DFT results

crystal	symmetry	system	theory	remark	result	observed
NaAlSi	P4/nmm	(100) surface, 8.2 Å film	PBEsol	-	ionization energy 3.33 eV	-
Ga2S2Te	Cc	-	PBEsol	-	bulk modulus 28 GPa	-
Ti2CrMnO8	Cm	-	r2SCAN	-	Poisson's ratio (Hill average) 0.326; longitudinal speed of sound in a polycrystal 8.573 km/s; transverse speed of sound in a polycrystal 4.358 km/s; elastic Debye temperature 647.0 K	-
ZrTeHI	-	substitutional Se on the Te site in a sheet, 1/9 substitution	r2SCAN	doubtful	ionization energy 4.59 eV	-
La4AgAl	P4/mmm	neutral Al on the La site (next to 4 Ag, 1 Al and 9 La), pure-element reservoirs, 24-atom supercell	HSE06	doubtful: it includes the strain energy of another functional's geometry	formation energy -0.30 eV	-
HfCoNiIn	F-43m	Pd substituting for Ni, 1 in 8	HSE06	-	density of states within about 0.4 eV of the Fermi level 0.154 states/eV per atom; spin polarisation near the Fermi level 75.35 %; net spin moment of the cell 16 μB; largest spin moment on one atom 1.812 μB	-
Fe2MnGeN	I4/mcm	-	PBEsol	-	lattice constant a 5.156 Å; lattice constant c 7.593 Å; density 8.335 g/cm³; mean distance to the nearest neighbour 1.974 Å; mean distance from Fe to its 2 nearest neighbours 1.869 Å	-
TaCoTe5	Cmcm	two-dimensional structure, 1-layer-thick film	MS-B86bl	doubtful: it includes the strain energy of another functional's geometry	formation energy -0.28 eV per atom	-
Sr5N2S2	C2/m	(010) surface, 9.7 Å film	HSE06	-	mean distance to the nearest neighbour 2.607 Å; distance between the film's outermost nuclei 7.455 Å; shortest distance between two atoms 2.462 Å	-
Ca2AlO4	I4/mmm	neutral Al vacancy, periodic cell with 35 atoms	HSE06	-	density of states within about 0.4 eV of the Fermi level 0.469 states/eV per atom	-
cubic ZrV2O7	Pa-3	substitutional H on the O site (next to 1 V), 1/28 substitution	vdW-DF-cx	doubtful: it includes the strain energy of another functional's geometry	substitution energy 4.32 eV	-
TiNi2CuAl2(010) surface	Amm2	8.5 Å slab	HISS	-	density of states within about 0.2 eV of the Fermi level 0.349 states/eV per atom	-
In3GaAs4	Pm	substitutional S on the As site (site 4 of 4), 1/16 substitution	MACE-MPA-0 (machine-learned potential)	-	substitution energy -0.27 eV	-
MnIr3Al2	P-3m1	(10-10) surface, 7.3 Å film	optB88-vdW	-	magnetic moment 0.58 μB per atom	-
MnBiS2Br	C2/m	-	HSE06	not the ground state	lattice constant a 12.80 Å; lattice constant b 3.937 Å; lattice constant c 9.592 Å; density 5.610 g/cm³; mean distance to the nearest neighbour 2.593 Å; β of the conventional cell 91.67 °	a = 12.767, b = 3.947, c = 9.574 Å (on the paper's own axes)
Fe2PtNi(10-10) surface	R-3m	4.5 Å slab	HSE06	-	density of states within about 0.2 eV of the Fermi level 0.303 states/eV per atom; spin polarisation near the Fermi level -4.97 %; largest spin moment on one atom 3.494 μB	-
Ta2Ti5WMo4	I4/mmm	-	LDA	doubtful: it includes the strain energy of another functional's geometry	formation energy -0.05 eV per atom	-
InGa4BP6	Cm	-	PBEsol	-	electron effective mass 0.25 electron masses	-
FeCo4Ni(11-20) surface	P3m1	3.7 Å slab	r2SCAN	-	work function 4.24 eV	-
Sc5Fe(100) surface	C2/m	15.3 Å slab	r2SCAN	-	density of states within about 0.2 eV of the Fermi level 1.120 states/eV per atom	-
CsRbF4	Cmmm	-	BLYP	-	density of states within about 0.4 eV of the Fermi level 0.713 states/eV per atom	-
V5Cr4Zn	P4/mmm	-	HSE12s	-	theoretical band gap 0.00 eV	-
TiS3	P21/m	Re substituting for Ti, 1 in 8	r2SCAN+D3(BJ)	-	largest spin moment on one atom 0.188 μB	-
Ru2CoNi(11-20) surface	P-6m2	5.2 Å slab	PBEsol	-	density of states within about 0.2 eV of the Fermi level 1.560 states/eV per atom; spin polarisation near the Fermi level -7.65 %; largest spin moment on one atom 1.581 μB	-